| compound | space group | theory | remark | result | observed |
|---|---|---|---|---|---|
| Ca3Ti2O7 | Pbcn | r²SCAN | - | enthalpy of formation -3.4 eV/atom | Ca3Ti2O7 (Cmc21): formation enthalpy -3999.1 kJ/mol (298 K) |
| BaGeS2 | Pmc21 | r²SCAN | - | r2SCAN band gap without spin-orbit coupling 1.22 eV | - |
| Mn5Ir | C2/m | r²SCAN | - | electronic DOS at the Fermi energy 0.60 per eV per atom | - |
| lithium manganese oxide (Li8MnO6) | R-3 | r2SCAN+U | - | m(Mn) 2.70 Bohr magnetons | - |
| Bi3AlSb2O11 | Pc | r²SCAN | - | shortest Al–O distance 1.88 Å; shortest Sb–O distance 1.96 Å; shortest Bi–O distance 2.15 Å | - |
| CsRbCdBr4 | Ama2 | r2SCAN+rVV10 | - | E above hull 39 meV/atom; E_coh 2.87 eV/atom; D_calc 3.99 g/cm³ | - |
| Li2FeTiO4 | Cc | r2SCAN+U shifted to the HSE06 gap | - | index of refraction at 15° to the a-axis for a wavelength of 589 nm 2.44; b-axis refractive index at 589 nm 2.49; n(589 nm) at 15° from c 2.75 | - |
| ordered W0.5Mo0.5Ni2 | Pmmm | r²SCAN | - | ρλ along the worst axis 15.9 ×10⁻¹⁶ Ω m² | - |
| Pt12AgSb3 | P4/mmm | r²SCAN | - | electric field gradient V_zz at Ag 3.61 ×10²¹ V/m²; quadrupole asymmetry parameter for silver 0.00 | - |
| KCu7CdO2(SeO3)2Cl9 | P63/mmc | r2SCAN+U | - | cell volume per atom 19 Å^3/atom | volume 18.51 Å³/atom (diffraction) |
| SrCa2ZnF8 | P2/m | r²SCAN | - | electron density-of-states effective mass 0.62 m_0; effective density of states at the conduction band edge at 300 K 1.2e+19 cm⁻³; energy offset of the second conduction band from the first 2.09 eV; m_h* 29 m_0; hole DOS mass m_dh 19 m_0; VB effective density of states at 300 K 2.1e+21 cm⁻³ | - |
| Ta2Nb2Pd | Fmmm | r²SCAN | - | ρλ along the worst axis 12.4 ×10⁻¹⁶ Ω m² | - |
| C10H12CuN8O | P-1 | r2SCAN+rVV10 | - | enthalpy of formation 0.0 eV/atom | - |
| LaMgPbH | P4/nmm | HSE06 | - | computed bandgap 0.0 eV | - |
| Sm2Te2S | Cmcm | r2SCAN+rVV10 | 4f levels left out | computed smallest direct band-gap energy E_g,dir 0.84 eV; computed E_g^SOC 0.13 eV; computed minimum vertical band gap in the presence of SOC 0.78 eV | - |
| Mn2VGa | P4/mmm | r²SCAN | - | electronic DOS at the Fermi energy 0.30 per eV per atom | - |